First-principles data

At the r2SCAN+rVV10 level, CuWF8 (P63/mmc) (remark: the magnetic order is undecided) shows a maximum magnetic moment on an individual atom of 0.62 μB, a μ_0M of 0.00 T and an E(lowest non-FM order) − E(FM) of 0.0 meV per magnetic atom.

In the lab, Co0.75Mn0.25 (alloy, Fm-3m) shows an ordered moment of 0.6 μB (for Co, average moment) and a saturation moment per atom of 0.5 μB (magnetisation). According to r2SCAN, MnCo3 (Fm-3m) has a maximum magnetic moment on an individual atom of 3.36 μB, a μ_0M of 2.30 T, a magnitude of the spin polarization at the Fermi level of 55 % and an E(lowest non-FM order) − E(FM) of 218 meV per magnetic atom.